## Li3As [Fm-3m]
DFT (PBEsol) results
calculated bandgap: 1.17 eV

## ordered Sn<sub>0.25</sub>Si<sub>0.75</sub>O<sub>2</sub> [C2/m]
DFT (r2SCAN) results
effective mass of electrons: 0.39 m_0

## 4H-CSi [P6<sub>3</sub>mc], under biaxial strain of +2.4% in the (0001) plane
PET-OMAD-S+D3(BJ) (machine-learned potential) results
elastic strain energy: 20.61 meV/atom
mean in-plane stress σ<sub>∥</sub> (positive = tensile): 12.90 GPa

## Ga<sub>3</sub>NO<sub>3</sub> [P6<sub>3</sub>/m]
DFT (PBEsol) results
atomic volume: 13.1 Å³/atom

## AgAu [R-3m]
AM05 results
atomic volume: 16.8 Å³/atom

## YTaO4 [P-4m2], at 16 GPa
DFT (PBE) results
volume strain ε<sub>V</sub>: -7.659 %

## BaNbO<sub>6</sub>SrTi [F-43m]
DFT (PBE) results
DOS within ~0.2 eV of E<sub>F</sub>: 0.210 states/eV per atom

## Al<sub>4</sub>La [I4/mmm]
DFT (PBEsol) results
lattice parameter a: 4.295 Å
c: 11.26 Å
density: 3.948 g/cm3
mean nearest-neighbour distance: 2.734 Å
experiment: a = 4.43 Å (BaAl4 type), density = 4.08 g/cm³ (tetragonal, X-ray density)

## Mn<sub>4</sub>N [P-43m]
MACE-MPA-0 (machine-learned potential) results
E<sub>form</sub>: 0.12 eV atom⁻¹
experiment: Mn4N (ε, Pm-3m): formation enthalpy = -30.3 kcal/mol (298.15 K, combustion calorimetry)

## LuTaO4 [I-4m2]
DFT (PBE) results
calculated lowest direct band-gap energy E<sub>dir</sub>: 2.878 eV

## ordered Hf<sub>0.5</sub>Zr<sub>0.5</sub>O<sub>2</sub> [P2<sub>1</sub>], (001)-plane biaxial strain: -3.6%, cell clamped out of plane
DFT (PBEsol) results
mean in-plane stress σ<sub>∥</sub> (positive = tensile): -21.94 GPa

## AgH2N [P42/ncm]
MACE-MPA-0+D3(BJ) (machine-learned potential) results
remark: without LO-TO splitting
ω<sub>max</sub>(Γ): 3283 cm-1

## AsGaInSb [R3m]
DFT (PBE) results
atomic volume: 30.1 Å³/atom

## HfWO5 [Pmn21]
DFT (PBEsol) results
atomic volume: 14.1 Å³/atom

## Sr2ZrRuO6 [P4/mmm]
DFT (PBEsol) results
net magnetization: 0.19 μB per atom

## N<sub>2</sub>SiZr [P4/mmm]
DFT (PBE) results
density: 5.329 g/cm3
mean nearest-neighbour distance: 2.247 Å
lattice parameter a: 3.178 Å
c: 4.545 Å
average distance from the Si site to its 6 nearest neighbors: 2.256 Å

## Al<sub>3</sub>NdNiPd [P6<sub>3</sub>/mmc], under biaxial strain of -1.5% in the (0001) plane
DFT (PBEsol) results
strain perpendicular to the (0001) plane: 0.948 %

## IrMn [P4/mmm], under biaxial strain of -2.4% in the (001) plane
DFT (PBEsol) results
DOS within ~0.4 eV of E<sub>F</sub>: 0.994 states/eV per atom
maximum local spin moment: 1.812 μB
elastic strain energy: 21.82 meV/atom
mean in-plane stress σ<sub>∥</sub> (positive = tensile): -11.99 GPa

## Fe2MnNiB4 [Pm]
DFT (PBE) results
DOS within ~0.2 eV of E<sub>F</sub>: 0.385 states/eV per atom
spin polarization near the Fermi level: -42.90 %
maximum local spin moment: 1.724 μB

## Co<sub>2</sub>Fe<sub>4</sub>NiPt [C2/m], (001)-plane biaxial strain: +2%, cell clamped out of plane
EAM (force field) results
elastic strain energy: 9.907 meV/atom
mean in-plane stress σ<sub>∥</sub> (positive = tensile): 6.495 GPa

## SrAg4SbBi [R3m]
WC results
DOS within ~0.2 eV of E<sub>F</sub>: 0.192 states/eV per atom

## rock-salt NV [Fm-3m]
TPSS results
atomic volume: 8.7 Å³/atom
experiment: volume = 8.82 Å³/atom (293 K, diffraction)

## Co<sub>6</sub>CuNi<sub>5</sub> [P3m1]
PET-OMat-S (machine-learned potential) results
remark: without LO-TO splitting
ω<sub>max</sub>(Γ): 289 cm-1

## Ba2ZrPbO6 [P4/mmm]
DFT (r2SCAN) results
density: 7.272 g/cm3
mean nearest-neighbour distance: 2.282 Å
lattice parameter a: 4.250 Å
c: 8.460 Å
average distance from the Zr site to its 4 nearest neighbors: 2.098 Å

## AsBrMn<sub>2</sub> [P3m1], pressure: 4 GPa
DFT (LDA) results
Fermi-level density of states: 0.821 states/eV per atom
Fermi-surface average of v<sub>F</sub>: 1.557 10⁵ m/s
maximum local spin moment: 3.046 μB

## CNbP<sub>2</sub>Ti<sub>2</sub> [P3m1]
DFT (PBEsol) results
atomic volume: 13.5 Å³/atom

## Bi<sub>2</sub>Cl<sub>8</sub>S<sub>2</sub>Zn<sub>3</sub> [C2/m]
PBE+D3(BJ) results
remark: doubtful
effective mass of electrons: 0.70 m_0

## W2ZrN3 [Immm]
SevenNet-0 (machine-learned potential) results
remark: doubtful: it relaxed to a cell whose proportions differ from the given one's by over 8%
atomic volume: 10.6 Å³/atom

## Ag<sub>5</sub>O<sub>6</sub>Pb<sub>2</sub> [P-31m], -3.6% axial strain in the [0001] direction
DFT (PBE) results
DOS within ~0.4 eV of E<sub>F</sub>: 0.120 states/eV per atom
elastic strain energy: 7.596 meV/atom
uniaxial stress (tension positive): -4.057 GPa

## ordered Ge<sub>0.25</sub>Si<sub>0.75</sub>O<sub>2</sub> [Immm], under biaxial strain of +1.5% in the (010) plane
HSE06@PBE results
calculated bandgap: 5.40 eV

## BiNb<sub>6</sub>Sb [Pm-3]
DFT (PBEsol) results
remark: without LO-TO splitting
ω<sub>max</sub>(Γ): 239 cm-1

## Nb<sub>2</sub>O<sub>10</sub>TaV [Pm]
RPBE results
remark: doubtful: it includes the strain energy of another functional's geometry
E<sub>form</sub>: -2.44 eV atom⁻¹